Simulation summary

GGA-PBEsol run on BaMn2Sn2 (space group I4/mmm), +2.25% shear strain between [100] and [001] finished: net moment = 0.0 μB per atom
HSE run on DyAg3Ga2 (space group P6/mmm) finished: net moment = 0.7 μB per atom
r²SCAN run on L21 Co₂FeGe, +0.8% uniaxial strain parallel to [111] finished: net moment = 1.5 μB per atom [expt.: unstrained Co2FeGe (Fm-3m): saturation moment per atom = 1.525 μB (polycrystal, magnetometry)]
vdW-DF-cx run on Mn₂Si₂Y (space group Fmmm, orthorhombic) finished: net moment = 0.7 μB per atom
GGA-PBEsol run on CoGdSi₃ (space group Fmm2, orthorhombic) finished: net moment = 1.4 μB per atom
r²SCANh run on nickel monoxide (NiO) (space group R-3m, rhombohedral), -2% uniaxial strain parallel to [1-100] finished: net moment = 0.0 μB per atom
GGA-PBEsol run on CoCuNiTa (space group Pmmm, orthorhombic), with the lattice vectors of TaRuNiCu finished: net moment = 0.0 μB per atom
HSE03 run on CuNi (space group P-6m2, hexagonal), with the lattice vectors of PdCu finished: net moment = 0.3 μB per atom
HSE run on CaCu₂Ti (space group P4/mmm, tetragonal) finished: net moment = 0.2 μB per atom
BLYP run on MoPt₆Ti (space group P4/mmm, tetragonal) finished: net moment = 0.2 μB per atom
GGA-PBEsol run on trinickel nitride (Ni₃N) (space group P-6m2, hexagonal) finished: net moment = 0.1 μB per atom
M06-SX run on Se₂Te₂VZr (space group P2/m, monoclinic), with the lattice vectors of ZrHfSe₂Te₂ finished: net moment = 0.2 μB per atom
optB88-vdW run on Mg₃O₄V (space group P2/c, monoclinic) finished: net moment = 0.0 μB per atom
r²SCAN-L run on MnFe2Ni (space group I4/mmm), -1% biaxial strain in the (001) plane finished: net moment = 1.3 μB per atom
r²SCAN run on Mn₃S₂Te₂Zn (space group Pm, monoclinic), +3.6% shear, axes [001] and [010] finished: net moment = 0.0 μB per atom
HSE run on chromium gallium carbide (Cr₂GaC) (space group C2/m, monoclinic) finished: net moment = 1.4 μB per atom
r²SCAN run on O₄Rb₄Ru (space group C2/m, monoclinic), +3.38% shear, axes [100] and [010] finished: net moment = 0.2 μB per atom
BEEF-vdW run on VTeSe (space group P2/m) (remark: doubtful: it relaxed to a cell whose proportions differ from the given one's by over 8%) finished: net moment = 0.3 μB per atom
SOGGA11 run on TiCu2 (space group Fd-3m) finished: net moment = 0.6 μB per atom
r²SCAN+rVV10 run on Br₆Na₂Ru (space group R-3, rhombohedral) finished: net moment = 0.2 μB per atom
r²SCAN run on NiMoO3 (space group R-3) finished: net moment = 0.2 μB per atom
r²SCAN run on Co2FeAl (space group Fm-3m), +1.5% uniaxial strain along [111], other dimensions held finished: net moment = 1.3 μB per atom [expt.: unstrained Co2FeAl (Fm-3m): saturation moment per atom = 1.38 μB]
r²SCAN run on As₂BaCoNi (space group I-4m2, tetragonal), with the lattice vectors of BaCoNiP₂ finished: net moment = 0.3 μB per atom
rVV10 run on Br₃ClIr (space group Cc, monoclinic) finished: net moment = 0.1 μB per atom